First-principles data

ordered HgS0.5Se0.5 (space group P3m1), +2% biaxial strain in the (0001) plane | PBEsol | volume 27.9 Å³/atom
HfSi2N4 (space group Cc) | PET-OMAD-S (machine-learned potential) | volume 10.6 Å³/atom
ordered Zn0.875Hg0.125Se0.75Te0.25 (space group Amm2) | PBEsol | theoretical band gap 0.62 eV
AgCuS (space group Cmcm), -1.2% uniaxial strain along [100] | PBEsol | volume 17.6 Å³/atom; vs lab value: unstrained AgCuS (Cmcm): volume = 18.00 Å³/atom (diffraction)